Simulation summary

| Crystal | Symmetry | Case | Functional | Remark | Result | lab value |
|---|---|---|---|---|---|---|
| BiYO3 | P3m1 | (11-20) face, 7.5 Å thick film | PBEsol | - | calculated E_g^dir 2.783 eV | BiYO3 (defective fluorite-type cubic, Fm-3m): smallest direct gap = 3.6 eV (film, spectroscopic ellipsometry and optical transmission) |
| CuPt-ordered Ga2PAs | - | (11-20) face, 7.8 Å thick film | PBEsol | - | electron affinity 4.1 eV | - |
| Hf2Ti5N7 | P-1 | Sn_Ti center (site 3 of 3), site fraction 1/10 | PBEsol | - | a 3.085 Å; cell parameter along the b axis 6.864 Å; c lattice constant 7.494 Å; mean dopant–neighbour distance over the 6 closest atoms 2.190 Å; per-atom volume change ΔV/V_0 2.538 % | - |
| Si (elemental silicon) | - | (111) face, hydrogen-terminated film, 9.4 Å thick | SCAN | - | ionization energy 5.0 eV | - |
| TiGeSi | C2/c | - | PW91 | doubtful: it includes the strain energy of another functional's geometry | E_form -0.4 eV atom⁻¹ | - |
| Ge3Si2C | P3m1 | Ga_Si center (next to 4 Ge), site fraction 1/8 | PBEsol | - | ΔE_sub 0.2 eV | - |
| Sc4SeTe5 | Cm | 2D sheet, thickness 1 layer | vdW-DF | - | ionization energy 5.3 eV | - |
| In (indium metal) | P63/mmc | - | PBEsol | - | a 3.287 Å; c lattice constant 10.80 Å; crystal density 7.545 g/cc; mean nearest-neighbour (NN) spacing 3.287 Å; minimum distance between any two atoms 3.287 Å | In (face-centred tetragonal, I4/mmm): density = 7.31 g/cm³ (293 K) |